Crystal  Space group  System  Method  Atomic volume [Å^3/atom]  measured
CaLa$_2$TiO$_6$  R$\bar{3}$, #148  -  r2SCAN  13.6  -
ZrSn$_2$Se$_4$Te$_2$  P3m1, #156  (0001) biaxial strain, ε = -0.75%  rVV10  28.5  -
Al6Si5  R-3c  -  revPBE0  19.3  -
ZnV$_2$O$_6$  Amm2, #38  -  SOGGA  14.8  ZnV2O6 (C2): volume 11.07 Å³/atom (diffraction)
TiIn  P21/m  -  MACE-MPA-0 (machine-learned potential)  19.1  -
LaPtSi3  I4mm  -  PET-OMAD-S (machine-learned potential)  17.8  -
NiSi$_2$  Pnnm, #58  -  PBEsol  13.3  NiSi2 (Fm-3m): volume 13.17 Å³/atom (diffraction)
CsKS  P4$_2$/mmc, #131  -  SG4  39.1  -
Tl2PbGeBr6  R3  -  PBEsol  34.5  -
Ca$_2$Ga$_2$S$_5$  P$\bar{3}$m1, #164  -  rVV10  23.2  -
NiRuAl$_2$  I$\bar{4}$m2, #119  -  PBEsol  12.8  -
alpha-Ga2O3  R-3c  +1.5% uniaxial strain along [1-100]  PET-OMat-S (machine-learned potential)  10.2  unstrained Ga2O3 (C2/m): volume 10.44 Å³/atom (273 K, diffraction)
Li$_7$Sb  P$\bar{6}$m2, #187  -  PBEsol  18.5  -
Ba2BiSbO6  C2/m  +1% uniaxial strain along [100]  r2SCAN+D3(BJ)-ATM+SOC  15.7  unstrained Ba2BiSbO6 (C2/m): volume 15.54 Å³/atom (diffraction)
LaMnSbO6  P312  -1% biaxial strain in the (10-10) plane  r2SCAN  13.1  -
MoRu3Cu2  P4/mmm  -  PET-MAD-S 1.6 (machine-learned potential)  13.3  -
NbFe2  I4/mmm  -  optB88-vdW  13.6  -
ZnZr$_3$  Pmmn, #59  -  SevenNet-l3i5 (machine-learned potential)  20.9  -
Ca$_2$Cu$_3$Si  R$\bar{3}$m, #166  -  PBEsol  16.6  -
chalcostibite CuSbS$_2$  -  -  r2SCAN  21.0  volume 20.70 Å³/atom (diffraction)
Ag$_3$P$_{11}$  Cm, #8  -  r2SCAN+rVV10  20.2  volume 20.31 Å³/atom (diffraction)
ordered LiNbSe$_{1.5}$Te$_{0.5}$  P3m1, #156  -  PBEsol  18.7  -
HfNb$_5$Pd$_2$  Immm, #71  -  HSE06  17.4  -
ordered GaTe$_{0.25}$Se$_{0.25}$S$_{0.5}$  R3m, #160  -  PET-MAD-S 1.6+D3(BJ) (machine-learned potential)  24.2  -